Simulation summary

Task: estimate the HSE06 result for Ca$_{2}$CuAlSe$_{4}$ in I-42m.
Answer: calculated E$_{g}$ (direct) 2.58 eV and calculated energy gap including spin-orbit interaction 2.36 eV

Q: What does HSE06 give for Ca$_{2}$V$_{2}$O$_{7}$ in P-1?
A: The calculated E$_{g}$ (direct) is 4.71 eV, the mass per unit volume is 3.34 g/cc and the energy relative to competing phases is -38 meV per atom.
When Ca2V2O7 (P-1) is measured, the band gap is 2.67 eV (powder, UV-visible absorption edge).

Task: estimate the r2SCAN+U result for Sc$_{3}$MoO$_{6}$ in R-3.
Answer: calculated E$_{g}$ (direct) 3.07 eV

Task: estimate the HSE06 result for Mg2Ta2O7 in C2/m.
Answer: calculated E$_{g}$ (direct) 5.72 eV

Task: estimate the HSE06 result for MgHg2Se3 in Imm2.
Answer: calculated E$_{g}$ (direct) 0.93 eV, calculated energy gap including spin-orbit interaction 0.83 eV, mass per unit volume 6.46 g/cc and energy relative to competing phases 10 meV per atom

Q: What does r2SCAN+rVV10 give for ordered Mg$_{0.5}$Hg$_{0.5}$Se in I-42d?
A: The calculated E$_{g}$ (direct) is 1.21 eV.

Task: estimate the HSE06 result for Ag$_{3}$P$_{11}$ in Cm.
Answer: calculated E$_{g}$ (direct) 1.86 eV

Task: estimate the HSE06 result for NiNbO$_{4}$ in I4$_{1}$md.
Answer: calculated E$_{g}$ (direct) 2.14 eV

Q: What does HSE06 give for CsCuCdS$_{2}$ in I-4m2?
A: The calculated E$_{g}$ (direct) is 2.28 eV, the mass per unit volume is 4.89 g/cc and the energy relative to competing phases is 58 meV per atom.

Task: estimate the HSE06 result for CdSe2O5 in C2/c.
Answer: calculated E$_{g}$ (direct) 4.75 eV, mass per unit volume 4.62 g/cc and energy relative to competing phases -12 meV per atom

Task: estimate the HSE06 result for MgCd3Se4 in P-43m.
Answer: calculated E$_{g}$ (direct) 1.98 eV, mass per unit volume 4.98 g/cc and energy relative to competing phases 3 meV per atom

Q: What does r2SCANh give for chalcopyrite LiGaTe$_{2}$?
A: The calculated E$_{g}$ (direct) is 2.73 eV, the calculated energy gap including spin-orbit interaction is 2.34 eV, the mass per unit volume is 4.60 g/cc and the energy relative to competing phases is -33 meV per atom.
Experiment gives it a band gap of 2.41 eV and a band gap of 2.31 eV (chalcopyrite).